When BiSb3Te6 (alloy, R-3m) is measured, the band gap is 0.17 eV (FTIR absorption edge). With HISS, we obtain for BiSb3Te6 in P21/m a computed min. direct gap of 0.878 eV.
Calculations on Mo substituting for Ni in NiSi2 in Fm-3m (1 in 16) with DFT-LDA (remark: doubtful: it includes the strain energy of another functional's geometry) yield a substitutional energy of 1.43 eV.
With SevenNet-0+D3(BJ) (machine-learned potential), we obtain for PbRuO3 in P21/m (remark: doubtful: it relaxed to a cell whose proportions differ from the given one's by over 8%) a cell volume per atom of 13.3 A^3/atom.
Calculations on a (101̄0) slab of TiNbNi₂Zn₂ intermetallic in P3̄m1 (14.7-Å-thick slab) with N12 yield a density of states within about 0.2 eV of the Fermi energy of 0.762 states/eV per atom.
Calculations on scandium copper telluride (Sc₄CuTe) in P2₁/m with DFT-LDA yield a density of states within about 0.4 eV of the Fermi energy of 1.194 states/eV per atom.
With HSE, we obtain for the (11-20) surface of Rh3NiAl6 in P3m1 (6.2 Å film) a work function φ of 4.64 eV.
With optB88-vdW, we obtain for neutral H in an interstitial position (Hᵢ) in Ti₂RuZn intermetallic in P4/mmm (32-atom supercell) a density of states within about 0.4 eV of the Fermi energy of 0.620 states/eV per atom.
Calculations on a (010) slab of molybdenum cobalt nickel silicide (Mo₃CoNi₂Si₃) in Imm2 (4.0-Å-thick slab) with r²SCAN yield a density of states within about 0.2 eV of the Fermi energy of 0.581 states/eV per atom.